Simulation summary

α-nickel sulphide (space group P6_3/mmc), (0001) biaxial strain, ε_∥ = +2.4%, ε_⊥ = 0 by r²SCAN (remark: without LO-TO splitting) -> highest zone-center phonon frequency 275 cm-1; vs observed: unstrained NiS (R3m): highest zone-centre phonon = 370 cm⁻¹ (Raman)
AlGaMgO4 (space group R3m), at p = 6 GPa by r²SCAN -> hole mass (harmonic mean over directions) 1.148 m_e
HfGeO4 (space group Pc) by MACE-MPA-0 (machine-learned potential) -> formation energy -2.7 eV/atom
MgSe2Sr (space group R-3m), -1.5% (0001) biaxial strain by PBEsol+D3 (remark: without LO-TO splitting) -> highest zone-center phonon frequency 271 cm-1
AlN2Y (space group P3m1) by revPBE -> volume 15 Å³/atom
t-zirconium(IV) oxide, uniaxially strained by +2.4% along [001], zero transverse strain by RPBE -> energy relative to the unstrained cell 4.067 meV/atom, uniaxial stress, positive in tension 4.387 GPa
S2ScTl (space group P6_3/mmc), -1% (10-10) biaxial strain by LDA -> calculated band gap 0.6 eV; vs observed: unstrained S2ScTl (P63/mmc): band gap = 1.51 eV (optical)
As2Ba2NiO8 (space group C2/m) by PBE+U -> formation energy -2.3 eV/atom